formula	space group	system	method	remark	result	measured
Fe	Fm-3m	under uniaxial strain of +1.5% in the [111] direction	HSE06	-	calculated Eg 0.0 eV	unstrained Fe (phase not stated): band gap = 0 eV (a metal, no gap)
TiGaCl6	R-3	-	HSE06	-	atomic volume 23 Å³ per atom	-
CI3F3Ge	C2/m	-	SevenNet-l3i5+D3(BJ) (machine-learned potential)	without LO-TO splitting	top zone-centre optical mode 1076 cm-1	-
InAl3BAs5	R3m	applied [11-20]–[1-100] shear of +2.25%	r2SCAN	-	average nearest-neighbour interatomic distance 2.362 Å; smallest first-neighbour distance of arsenic 2.079 Å; largest As–ligand distance in the first coordination shell 2.616 Å	-
zinc-blende SiGe	-	-	rSCAN	-	directionally averaged hole effective mass (harmonic mean) 0.155 m_e	-
Ta3CrAl2C2	P3m1	-	PBEsol	-	atomic volume 13 Å³ per atom	-
In5Ga3As5Sb3	R3m	under biaxial strain of +2.4% in the (0001) plane	r2SCAN	doubtful: the differences between the cells may be largely numerical noise or rounding	smallest first-neighbour distance of arsenic 2.460 Å	-
Ga2SeS	P-3m1	-	rev-vdW-DF2	without LO-TO splitting	top zone-centre optical mode 329 cm-1	GaSe0.5S0.5 (alloy, layered hexagonal, P63/mmc): highest zone-centre phonon = 340 cm⁻¹ (Raman spectroscopy)
TaMnPd6	P4/mmm	-	r2SCAN	-	stiffness matrix element C13 154.9 GPa; stiffness matrix element C33 276.9 GPa; stiffness matrix element C44 117.1 GPa; maximum local spin moment 4.364 μ_B; ν (Hill average) 0.305; longitudinal wave speed cL in a polycrystal 5.029 km/s	-
FrCsMnF5	Pmmm	cell parameters taken from FrRbMnF5	r2SCAN+rVV10	-	net spin moment 0.0 μ_B/atom	-
LuAsSb	P4/nmm	cell parameters taken from CeAsSb	LDA	doubtful	density of states within about 0.2 eV of the Fermi energy 0.649 states/eV per atom	-
Co4PtCu	P-6	-	LDA	-	orbital moment m_orb of the most strongly magnetic element 0.071 μ_B; ν (Hill average) 0.332; longitudinal wave speed cL in a polycrystal 5.589 km/s; aggregate shear-wave velocity VS 2.805 km/s; Debye temperature derived from elastic moduli 420.1 K	-
MgGeO3	P2_1/m	under uniaxial strain of -1.5% in the [010] direction	rev-vdW-DF2	-	directionally averaged hole effective mass (harmonic mean) 3.662 m_e; E(ε) − E(0) 2.574 meV atom⁻¹; uniaxial stress (+ tensile, − compressive) -4.238 GPa	-
Ti2Si5C7	R3m	-	r2SCAN	doubtful	directionally averaged hole effective mass (harmonic mean) 0.903 m_e	-
Ti3Mo2C2N3	R3m	P = 5 GPa	BEEF-vdW	-	atomic volume 10 Å³ per atom	-
YRhC	P4_2/mmc	-	PBEsol	-	stiffness matrix element C33 169.3 GPa; stiffness matrix element C44 43.41 GPa; ν (Hill average) 0.315; longitudinal wave speed cL in a polycrystal 5.766 km/s; aggregate shear-wave velocity VS 2.999 km/s; Debye temperature derived from elastic moduli 396.6 K	-
CaNiF6	R-3	-	SCAN+rVV10	doubtful	directionally averaged hole effective mass (harmonic mean) 4.118 m_e	-
Mg3Pd4In2	P-3m1	-	HSE06	-	formation energy -0.8 eV/atom	-
CaYCu4	F-43m	-	PBEsol	-	calculated Eg 0.0 eV	-
BaN6	P21/m	-	r2SCAN	-	calculated Eg^dir 4.252 eV	-
Hf3In2	R-3m	-	r2SCAN	-	atomic volume 22 Å³ per atom	-
Sc8Fe3RuPd4	I4/mmm	+1% strain along [001], no Poisson relaxation	PBEsol	-	density of states within about 0.4 eV of the Fermi energy 0.488 states/eV per atom; E(ε) − E(0) 1.018 meV atom⁻¹; uniaxial stress (+ tensile, − compressive) 2.091 GPa	-
Y2Re2CSi2	C2/m	-	r2SCAN	-	average first-shell bond length around the Re site 1.938 Å	-
SbTe2	C2/m	-	WC	doubtful: it includes the strain energy of another functional's geometry	formation energy 0.0 eV/atom	-
Pb2ScO3F	P4/nmm	-	r2SCAN	-	average electron effective mass 0.47 m_e	-
TaOsAgO6	P312	+2% biaxial strain in the (0001) plane, other dimensions held	HSE06	-	net spin moment 0.2 μ_B/atom	-
K2PdHg2Cl8	C2/m	+3% biaxial strain in the (100) plane, other dimensions held	GLLB-SC	-	average electron effective mass 2.69 m_e	-
TiSnSe	P4/nmm	-	HSE06	-	calculated Eg 0.0 eV	-
Mg2Zr2PdPtIn2	P-4m2	-	SCAN+rVV10	-	calculated Eg 0.0 eV	-
Pb2Hg3Se2Te3	C2/m	-	HSE06	-	calculated Eg 0.0 eV	-
HfNi4Cd	F-43m	-	r2SCAN	-	atomic volume 13 Å³ per atom	-
As4GeS8	F-43m	-	PBEsol	-	193 nm extinction coefficient 2.175	-